monoclinic Zn3K2O4 (space group C2/c, #15) by r²SCAN => calculated band gap 2.0 eV
cubic Zn3MgSe4 (space group P-43m, #215) by HSE06 => calculated band gap 2.6 eV
triclinic CuAg2PO4 (space group P1, #1) by HSE06 => calculated band gap 1.6 eV
rhombohedral HfB (space group R-3m, #166) by r²SCAN => calculated band gap 0.0 eV [expt.: HfB (cubic, Fm-3m): band gap 0 eV (a metal, no gap)]
orthorhombic ZnCu2GeTe2S2 (space group Pmn2_1, #31) by HSEsol => calculated band gap 1.5 eV
In5Bi3 (space group I4/mcm) by LDA => calculated band gap 0.0 eV [expt.: band gap 0 eV (a metal, no gap)]
Zr3CTe (space group Pnma) by r2SCAN+rVV10 => calculated band gap 0.0 eV
orthorhombic PdLa3Sb2 (space group Pnma, #62) by HSE06 => calculated band gap 0.0 eV
tetragonal Y8V7O32P (space group I-4, #82) by B3LYP => calculated band gap 4.7 eV
hexagonal BiPd (space group P6_3/mmc, #194) by r²SCAN => calculated band gap 0.0 eV [expt.: BiPd (orthorhombic, Cmc21): band gap 0 eV (a metal, no gap)]
Ag3PSe4 (space group Pmn21) by HSE06 => calculated band gap 1.4 eV
SrWO4 (space group P21/c) by DD-RSH-CAM with spin-orbit coupling => calculated band gap 7.1 eV